Simulation summary

compound; space group; case; lab value; theory; average volume per atom [Å³/atom]
RbK2As7 (rubidium potassium arsenide); #2; -; -; r2SCAN+rVV10; 32.5
CuMnO2F2; #65; -; -; r2SCAN+rVV10; 11.1
OH2Br2Cl2; #8; -; -; optB86b-vdW; 21.1
TlW2Cl7; P42/mmc; -; -; r2SCAN+U+rVV10; 24.2
Fr3NiO2(O2)2; #2; -; -; r2SCAN+U; 24.7
KPt2Si; P4/mmm; no spin; -; r²SCAN; 22.1
Co3F10 (cobalt fluoride); #2; -; -; r2SCAN+U; 12.6
Ce-In compound Ce3In; #221; -; -; r²SCAN; 29.4
TiReSi4 (titanium rhenium silicide); #180; -; -; r²SCAN; 13.2
MgNi7H4 (magnesium nickel hydride); #139; -; -; GGA-PBE; 8.3
Cs2Hg3Ge2; I213; -; -; HSE06+D3; 36.5
CuHgSI; #33; -; volume = 26.18 Å³/atom (diffraction); r2SCAN+rVV10; 25.8
BaLaDyMgS5; Cmc21; -; -; GGA-PBE; 24.7
AgMnF3 (silver manganese fluoride); #74; -; -; r2SCAN+U; 13.5
Mn5Fe2S8 (manganese iron sulfide); #111; -; -; r²SCAN; 21.4
NiRuSbO6; P42nm; -; -; r2SCAN+U; 10.8
RbNaIrO4 (rubidium sodium iridium oxide); #13; -; -; r²SCAN; 16.3
WO2 (tungsten dioxide); #31; -; WO2 (P21/c): volume = 11.09 Å³/atom (diffraction); r²SCAN; 11.0
HfB2O5; I41/amd; -; -; r²SCAN; 10.9
half-Heusler TiPtGe; F-43m; -; -; GGA-PBEsol; 17.3
Li-Ca-Mg compound Li2Ca2Mg15; #166; -; -; r²SCAN; 24.9
GdI2Cl; #12; -; -; r2SCAN+rVV10; 40.8
Rb3VO4 (rubidium orthovanadate); #114; -; -; r²SCAN; 20.1
Ca-Ni-Pt compound Ca2NiPt; #225; -; -; r²SCAN; 20.3
Ca2Mn2SbAs3; Pmn21; -; -; r2SCAN+rVV10; 22.0
CaMg2Cu3As3 (calcium magnesium copper arsenide); #38; -; -; HSE06; 17.2
HfTaOs6B; P4/mmm; -; -; r²SCAN; 14.3
KAuCl2 (potassium gold chloride); #140; -; -; r²SCAN; 28.1
EuAcO2Se; #156; -; -; r²SCAN; 21.0
Ti12O7 (titanium oxide); #148; -; -; r²SCAN; 11.6
Ba2PbWO6 (barium lead tungsten oxide); #148; -; -; HSEsol; 15.7
Ba-Ir compound BaIr2; #227; -; -; r²SCAN; 20.4